First-principles data

GaBAs2 [R3m, rhombohedral] by HSE -> theoretical Eg (direct) 1.104 eV
Cd3Zn2S5 [R3m, rhombohedral] by PBEsol+D3(BJ) -> theoretical Eg (direct) 1.105 eV
CsKZrF6 [P312, trigonal], biaxially strained by -4.5% in the (10-10) plane by TASK -> theoretical Eg (direct) 8.780 eV
Al6P2AsSb3 [P3m1, trigonal], fixed Ga6P2AsSb3 cell by r²SCAN0 -> theoretical Eg (direct) 2.002 eV
YSc2InN4 [P4/mmm, tetragonal] by HSE -> theoretical Eg (direct) 1.419 eV
spinel cadmium gallate by HSE03 -> theoretical Eg (direct) 3.269 eV; vs lab value: band gap 3.5 eV (powder, diffuse reflectance)
lanthanum yttrium oxide (LaYO3) [P-3m1, trigonal] by vdW-DF3-opt2 -> theoretical Eg (direct) 3.951 eV
Sr4ZnCdBi4 [Cm, monoclinic], biaxially strained by +1.2% in the (001) plane by r²SCAN+rVV10 -> theoretical Eg (direct) 0.358 eV